DFT results

- IrRhCo2 (P2/m): MACE-MPA-0 (machine-learned potential) E_form 0.24 eV per atom
- Au2MnBa (P4/mmm): SevenNet-0 (machine-learned potential) E_form -0.18 eV per atom
- platinum monogermanide (P-3m1): DFT-r2SCAN E_form -0.17 eV per atom [observed: PtGe (Pnma): formation enthalpy -90.79 kJ/mol (direct synthesis calorimetry)]
- cadmium metasilicate (R32): DFT-PBEsol E_form -1.92 eV per atom [observed: CdSiO3 (monoclinic, P21/c): formation enthalpy -1189 kJ/mol (298 K)]
- AlSc2N3 (Immm): DFT-r2SCAN (remark: doubtful: it includes the strain energy of another functional's geometry) E_form -1.86 eV per atom
- NaGaP2S7 (C2): DFT-PBEsol (remark: doubtful: it includes the strain energy of another functional's geometry) E_form -0.47 eV per atom
- Ga2AlC2 (I4/mmm): DFT-PBEsol E_form 0.79 eV per atom
- TaBiSr2O6 (P21/c): MACE-MPA-0 (machine-learned potential) E_form -2.61 eV per atom
- TaScB4 (Pmmm): MACE-MPA-0 (machine-learned potential) E_form -0.87 eV per atom
- ZnNaHCl2 (Pmmm): DFT (LDA) E_form -1.18 eV per atom
- SnCuAuAg (P3m1): DFT-r2SCAN E_form 0.07 eV per atom
- W2HfTa2C5 (C2/m): PET-OMAD-S (machine-learned potential) E_form -0.44 eV per atom
- LuB6 (Pm-3m): SevenNet-l3i5 (machine-learned potential) E_form -0.32 eV per atom
- PdLaRbO3 (Imm2): DFT-PBEsol E_form -1.92 eV per atom
- Hg3Mg3As2P (P-6): PBEsol+D3(BJ) (remark: doubtful: it includes the strain energy of another functional's geometry) E_form -0.16 eV per atom
- WSiC2 (P63mc): revPBE (remark: doubtful: it includes the strain energy of another functional's geometry) E_form 0.29 eV per atom
- ZnB2I8 (P-3m1): PBE+D3(BJ) E_form -0.24 eV per atom
- W2Nb2Se5Te3 (Pm): PBE+D3(BJ) E_form -0.52 eV per atom
- NaBiTeSe (P3m1), P3m1 order with 17% unlike pairs: MACE-MPA-0 (machine-learned potential) E_form -0.48 eV per atom
- Nb2HfN3 (P2/m): SCAN (remark: doubtful: it includes the strain energy of another functional's geometry) E_form -1.34 eV per atom
- TiSiN (I41md): MACE-MPA-0 (machine-learned potential) E_form -0.59 eV per atom
- Ba4VO6 (R-3c): PBE+U E_form -2.88 eV per atom
- MgZn4S4Se (R3m): PBEsol+D3 E_form -0.91 eV per atom
- TaNb2TiO8 (Pm): DFT (LDA) (remark: doubtful: it includes the strain energy of another functional's geometry) E_form -3.05 eV per atom